DFT results

compound  symmetry  observed  theory  result
AgCuF5Na  C2/c  -  r2SCAN meta-GGA  E above hull 54 meV/atom; atomization energy per atom 3.43 eV atom⁻¹; density ρ 4.48 g/cm^3
Ag2PS3  P212121  -  r2SCAN shifted to the HSE06 gap  RI (long-wavelength limit) 2.57; ε∞ 6.59; real part of the complex refractive index at 589 nm 2.75; long-wavelength Δn 0.125; birefringence (λ = 589 nm) 0.154; direct absorption edge (α = 1 μm⁻¹) 2.84 eV
AlLa2MnS6  P21/c  -  r2SCAN meta-GGA  unsigned quadrupole coupling constant (QCC) of Mn 9.18 MHz; position of the highest-frequency peak in the manganese NQR spectrum 2.44 MHz; principal component of the electric field gradient at the aluminum site -3.50 ×10²¹ V/m²; asymmetry parameter η of the Al EFG tensor 0.96; unsigned quadrupole coupling constant (QCC) of Al 12.4 MHz; position of the highest-frequency peak in the aluminum NQR spectrum 3.30 MHz
AgNbO3  Cmcm  AgNbO3 (Pbcm): band gap = 2.8 eV (polycrystal, UV-vis absorption); AgNbO3 (phase not stated): band gap = 2.9 eV  HSE06 hybrid DFT  theoretical min. direct gap 2.42 eV; theoretical fundamental gap including spin–orbit effects 2.36 eV